First-principles data

compound	symmetry	system	theory	remark	result	lab value
orthorhombic Li<sub>2</sub>OHI	Pnma	self-trapped hole (STH)	r²SCAN	-	trapping energy 0.71 eV; level above valence band 2.13 eV; distortion energy 1.42 eV; hopping barrier 0.19 eV	-
sulvanite VCu<sub>3</sub>S<sub>4</sub>	-	vanadium interstitial	r2SCAN with HSE06 band edges	-	unpaired electrons (charge +2) 3; unpaired electrons (charge +1) 4; unpaired electrons (charge 0) 5; unpaired electrons (charge -1) 2	-
3R-tungsten diselenide	-	Se<sub>W</sub> defect, in the growth environment that most promotes this defect	r2SCAN+rVV10 with HSE06 band edges	-	formation energy with Fermi level at valence band top (charge +2) 3.55 eV; formation energy with Fermi level at valence band top (charge +1) 2.88 eV; formation energy with Fermi level at valence band top (charge 0) 2.92 eV; formation energy with Fermi level at valence band top (charge -1) 3.66 eV; formation energy with Fermi level at valence band top (charge -2) 4.92 eV; formation energy with Fermi level at valence band top (charge -3) 6.99 eV	-
(110)-oriented tetragonal GaCuSiSe<sub>4</sub> surface	I-4	terminated by CuGaSe<sub>2</sub> over SiSe<sub>2</sub>, from the bulk band edges	r²SCAN	-	electron affinity 4.22 eV	-
orthorhombic ruthenium diboride	-	-	r²SCAN	-	calculated band gap 0.00 eV	band gap 0 eV (a metal, no gap)
bixbyite indium oxide	Ia-3	(Sn<sub>In</sub>–Mo<sub>In</sub>) defect complex	r²SCAN	at or just beyond a band edge in HSE06	transition level above valence band (+2/+1) 2.10 eV	-
(010)-oriented orthorhombic PdCa<sub>2</sub>O<sub>4</sub> surface	Pbam	terminated by Ca over O and, on the other side, terminated by O over Pd	r²SCAN	-	mean surface energy 1.37 J/m²; filled surface states above valence top 0.23 eV; mean tensile surface stress averaged over directions -0.4 N/m	-
(100)-oriented monoclinic Ir<sub>2</sub>CaSr<sub>3</sub>O<sub>9</sub> surface	P2<sub>1</sub>/c	terminated by a half layer of Ca over O and Sr	r²SCAN	-	surface energy 1.33 J/m2	-